WC-type MoP, +3.6% isotropic strain within the (0001) plane / DFT-PBE / volume: 15 Å³/atom; vs expt.: unstrained MoP (P-6m2): volume = 14.35 Å³/atom (diffraction)
monoclinic TiSiC2 (Cm), P = 1.5 GPa / MACE-MPA-0 (machine-learned potential) / volume: 12 Å³/atom
ScAlN2 (R-3m), +1% uniaxial strain along [11-20] / rSCAN / volume: 10 Å³/atom
Pb4As2O (I4/mmm) / MACE-MPA-0 (machine-learned potential) / volume: 26 Å³/atom
Cd4SnSiO8 (F-43m) / DFT-PBEsol / volume: 13 Å³/atom
orthorhombic Al8PAs6Sb (Pmm2) / PET-OMAD-S (machine-learned potential) / volume: 23 Å³/atom
In3Ga2 (C2/m) / MACE-MPA-0 (machine-learned potential) (remark: doubtful) / volume: 24 Å³/atom
Ga4Al2N5P (P3m1), +1.2% biaxial strain in the (0001) plane / PET-OMAD-S (machine-learned potential) / volume: 12 Å³/atom
tetragonal Pt2Si, +3.6% isotropic strain within the (110) plane / DFT-PBEsol / volume: 16 Å³/atom; vs expt.: unstrained Pt2Si (I4/mmm): volume = 15.49 Å³/atom (diffraction)
tetragonal Cu2Ag2PF (P4mm), P = 20 GPa / DFT-r2SCAN / volume: 13 Å³/atom
monoclinic GeSi2N4 (Pm), -2.4% isotropic strain within the (001) plane / PET-OMat-S (machine-learned potential) / volume: 11 Å³/atom
rock-salt NaF, +2% axial strain in the [110] direction / DFT (LDA) / volume: 12 Å³/atom; vs expt.: unstrained NaF (Fm-3m): volume = 12.49 Å³/atom (341 K, diffraction)
Pd / DFT-r2SCAN / volume: 15 Å³/atom; vs expt.: volume = 14.75 Å³/atom (diffraction)
Sr2BiTaO6 (P4/mmm) / DFT-PBEsol / volume: 15 Å³/atom
monoclinic ordered Ta0.5Nb0.5N (P2/m), P = 12 GPa / LAK / volume: 11 Å³/atom
orthorhombic ordered Ge0.7Sn0.3 (Imm2) / SevenNet-l3i5 (machine-learned potential) / volume: 27 Å³/atom
ilmenite-type ZnGeO3 (R-3), at 3 GPa / rigid-ion Morse (force field) / volume: 10 Å³/atom
trigonal GeSc4Te7 (P-3m1) / rev-vdW-DF2 / volume: 29 Å³/atom
hexagonal NbMo2N3 (P-6), -1.5% axial strain in the [0001] direction / MACE-MPA-0 (machine-learned potential) / volume: 11 Å³/atom
rhombohedral Cr2NbHf2N5 (R3m) / MACE-MPA-0 (machine-learned potential) / volume: 10 Å³/atom
tetragonal ordered MgS0.4Se0.6 (I-4m2) / DFT-PBE / volume: 25 Å³/atom
MoTi4V2N7 (R3m) / SevenNet-l3i5 (machine-learned potential) / volume: 9 Å³/atom
rhombohedral CoPdSi4 (R-3m), P = 16 GPa / LAK (remark: doubtful: it relaxed to a cell whose proportions differ from the given one's by over 8%) / volume: 13 Å³/atom
hexagonal ReNbS2Se2 (P-6m2) / r2SCAN+D3(BJ) / volume: 19 Å³/atom
Li2Ni3Ga (R-3m) / PET-OMat-S (machine-learned potential) / volume: 13 Å³/atom
monoclinic Tl5Sb4Bi (Cm) / PET-OMat-S (machine-learned potential) / volume: 40 Å³/atom
Fe2AsSb (Amm2) / PET-OMat-S (machine-learned potential) / volume: 16 Å³/atom
CaCu5-type Co5Y / SevenNet-0 (machine-learned potential) / volume: 14 Å³/atom; vs expt.: volume = 14.02 Å³/atom (diffraction)
monoclinic Sn2Ge5Se7 (C2/m), -3% axial strain in the [001] direction / DFT-PBEsol / volume: 23 Å³/atom
cubic K3Sb, P = 1 GPa / PBE+D3 / volume: 36 Å³/atom; vs expt.: K3Sb (Fm-3m) at ambient pressure: volume = 38.29 Å³/atom (diffraction)
rhombohedral Zn3CdMgS5 (R3m) / MACE-MPA-0+D3(BJ) (machine-learned potential) / volume: 21 Å³/atom
monoclinic ZrSe3 (P2_1/m) / rev-vdW-DF2 / volume: 24 Å³/atom; vs expt.: volume = 23.89 Å³/atom (diffraction)